{"formula": "In3NbTe2", "sg": "I4/mmm", "xc": "PBEsol", "density of states within about 0.2 eV of the Fermi level [states/eV per atom]": 0.936}
{"formula": "ZnSnSbBi", "sg": "R3m, #160", "xc": "PBEsol", "energy of formation [eV/atom]": 0.08}
{"formula": "SrRuHgH₆", "sg": "R3m, #160", "xc": "r2SCAN+D3(BJ)+SOC", "volume [Å³/atom]": 11.1}
{"formula": "LaPdGaSi", "sg": "R3m, #160", "xc": "PBEsol", "phonon-limited resistivity at 300 K [μΩ cm]": 29.8}
{"formula": "rock-salt ZrS", "sg": "Fm-3m", "observed": "a = 5.25 Å (cF8)", "xc": "r²SCAN", "density [g/cm³]": 5.742, "mean distance to the nearest neighbour [Å]": 2.612, "lattice constant a [Å]": 5.224, "mean distance from the S site to its 6 nearest neighbours [Å]": 2.612}
{"formula": "gallium(III) oxide", "sg": "Pnma, #62", "case": "in the Sc₂O₃ lattice", "observed": "unstrained Ga2O3 (beta, monoclinic, C2/m): highest zone-centre phonon 767.3 cm⁻¹ (293 K, polarized micro-Raman)", "xc": "PBEsol", "remark": "without LO-TO splitting", "top optical phonon [cm-1]": 786}
{"formula": "CaZnSi₂N₄", "sg": "I4̄, #82", "xc": "PBEsol", "remark": "doubtful", "hole mass (harmonic mean over directions) [m_e]": 3.112}
{"formula": "TmSc2O4I", "sg": "P4/mmm", "xc": "HSEsol", "remark": "doubtful: the run may have ended in a false, metastable or unconverged electronic or spin state", "density of states within about 0.2 eV of the Fermi level [states/eV per atom]": 0.337, "spin polarisation near the Fermi level [%]": -100, "largest spin moment on one atom [μB]": 1.946}
{"formula": "K3RbAg2Sb2", "sg": "Pm", "xc": "r2SCAN+D4", "remark": "doubtful: it includes the strain energy of another functional's geometry", "energy of mixing from Rb2AgSb and K2AgSb in the Cmcm structure [meV/atom]": 3.099}
{"formula": "spinel magnesium orthogermanate", "case": "uniaxial [001] strain of -3%", "observed": "Mg2GeO4 (spinel, Fd-3m): optical gap 5.1 eV (film, spectroscopic ellipsometry)", "xc": "HSE06", "calculated band gap [eV]": 5.33}
{"formula": "Hf₂Zr₂O", "sg": "P4/mmm, #123", "xc": "MACE-MPA-0 (machine-learned potential)", "elastic constant C44 [GPa]": 81.51, "Poisson's ratio (Hill average)": 0.304, "longitudinal speed of sound in a polycrystal [km/s]": 4.572, "transverse speed of sound in a polycrystal [km/s]": 2.428, "elastic Debye temperature [K]": 305.0}
{"formula": "BaLaNi2Bi2", "sg": "P-3m1", "xc": "SevenNet-l3i5 (machine-learned potential)", "elastic constant C44 [GPa]": 19.86, "Poisson's ratio (Hill average)": 0.361, "longitudinal speed of sound in a polycrystal [km/s]": 3.017, "transverse speed of sound in a polycrystal [km/s]": 1.405, "elastic Debye temperature [K]": 156.9}
{"formula": "sodium diselenide", "sg": "R3m, #160", "xc": "GW (G0W0 from HSE06)", "calculated smallest direct gap [eV]": 2.452}
{"formula": "TiPd₂Zn₃", "sg": "P4mm, #99", "xc": "r²SCAN", "remark": "without LO-TO splitting", "top optical phonon [cm-1]": 246}
{"formula": "TiTaP", "sg": "Pmmn, #59", "xc": "MACE-MPA-0 (machine-learned potential)", "remark": "doubtful: it relaxed to a cell whose proportions differ from the given one's by over 8%", "bulk modulus [GPa]": 177}
{"formula": "LaTiNO₂", "sg": "I2₁2₁2₁, #24", "xc": "TM", "energy of formation [eV/atom]": -2.85}
{"formula": "BaIn₄Ge₂Si", "sg": "P4/mmm, #123", "xc": "HSE03", "density of states within about 0.2 eV of the Fermi level [states/eV per atom]": 0.370}
{"formula": "MnAg3S4", "sg": "I-42m", "xc": "r2SCAN+SOC", "net moment [μB/atom]": 0.25}
{"formula": "MoFe3Si2", "sg": "P4/mmm", "case": "+0.8% uniaxial strain along [001]", "xc": "MACE-MPA-0 (machine-learned potential)", "energy relative to the unstrained cell [meV/atom]": 0.558, "uniaxial stress, positive in tension [GPa]": 2.021}
{"formula": "Zn3HgW2O8", "sg": "P1", "case": "-1.2% uniaxial strain along [001]", "xc": "r²SCAN", "energy relative to the unstrained cell [meV/atom]": 0.363, "uniaxial stress, positive in tension [GPa]": -0.690}
{"formula": "Ga4NAs2Sb", "sg": "I-4", "xc": "HSEsol+SOC", "calculated band gap [eV]": 0.27}
{"formula": "YV₂Sn₂", "sg": "I4/mmm, #139", "case": "in the YV₂Ge₂ lattice", "xc": "PBEsol", "lowest optical phonon at the zone centre (negative if imaginary) [cm⁻¹]": 79.42}
{"formula": "GaTaO4", "sg": "Cmmm", "case": "+3% uniaxial strain along [010], other dimensions held", "xc": "HSE06", "mean distance to the nearest neighbour [Å]": 1.977, "shortest distance from O to its first shell of neighbours [Å]": 1.966, "longest distance from O to its first shell of neighbours [Å]": 2.150}
{"formula": "Y₂In₂Se", "sg": "C2/m, #12", "xc": "HISS", "calculated band gap [eV]": 0.00}